Calculated properties

compound	space group	method	result	measured
ZnSc2Se4 spinel	-	hybrid DFT (HSE06)	calculated E_gap 1.01 eV	band gap = 1.33 eV (powder, band-to-band photoluminescence peak)
BaBiO2Cl	Cmcm	PET-OMAD, Reuss's bound at 300 K (on a structure that the potential relaxed and DFT didn't)	MLIP-predicted bulk modulus (Reuss average) at 300 K 31 GPa	-
CsBaAs	P63/mmc	r²SCAN+rVV10	magnetic moment 0.00 μB per atom	-
I2O5	C2	DFT (PBEsol)	formation energy -0.28 eV atom⁻¹	I2O5 (P21/c): formation enthalpy = -158.2 kJ/mol